hybrid DFT (HSE06) predicts that Bi substituting for Se in Cd3SeTe2 (Cm) (1 in 5) (remark: doubtful) has a net spin magnetization integrated over the cell of 1 μ_B.
AM05 predicts that a (010)-oriented surface of AlGaIn2N4 (Cm) (thickness t = 8.4 Å) (remark: doubtful: it includes the strain energy of another functional's geometry) has a surface energy of 1.54 J m⁻².
revTPSS gives Ga5P2As3 (Cm) a calculated widest band gap in the vicinity of the Fermi level of 1.089 eV and a calculated E_gap (HOMO-LUMO) of 1.089 eV. In experiments on GaAs0.6P0.4 (alloy, F-43m), the band gap is 1.91 eV (300 K).
DFT-PBE gives the neutral point defect V_Si in orthorhombic tridymite (silica) (C2221) (36 atoms/cell) a net spin magnetization integrated over the cell of 4 μ_B and a largest local magnetic moment (spin contribution) of 0.713 μ_B.
hybrid DFT (HSE06) predicts that a two-dimensional crystal of GaIn3S4 (remark: doubtful) has an E_vac − E_VBM of 6.95 eV.
DFT-PBE gives a (110)-oriented surface of beta-silicon carbide (7.7 Å thick hydrogen-passivated film) an electron affinity of 3.04 eV.
RPBE gives the neutral point defect C_i in Al3Ag (P4/mmm) (-1% biaxial (001) strain, 32-atom supercell, Ag-rich conditions) (remark: doubtful: it includes the strain energy of another functional's geometry) an E_form of 1.64 eV.
GFN1-xTB (tight binding) predicts that the point defect Al_Ti in a sheet of TiS2 (titanium disulfide) (8.33% Al substitution) has a DOS within ~0.4 eV of EF of 0.473 states/eV per atom.
DFT-PBEsol predicts that the point defect Al_Ge in GeSiO4 (P-421m) (1 of 4 replaced) has a cell length a of 4.297 angstrom, a unit cell dimension c of 5.571 angstrom, a doped-site bond distance d_avg, averaged over the 6 nearest neighbours of 1.883 angstrom and a ΔV_atom/V_atom of -0.504 %.
DFT-PBEsol predicts that a (010)-oriented surface of HfTiO4 (hafnium titanate) (P21212) (thickness t = 10.1 Å) has an E_vac − E_VBM of 6.79 eV.
DFT (r2SCAN) predicts that PbCdMgO4 (Imma) (remark: doubtful: so small a gap may close between the k-points) has a calculated bandgap of 0.08 eV.
DFT-PBE predicts that a (11-20)-oriented surface of wurtzite zinc sulfide (thickness t = 9.5 Å) (remark: doubtful: it includes the strain energy of another functional's geometry) has a surface energy of 0.47 J m⁻².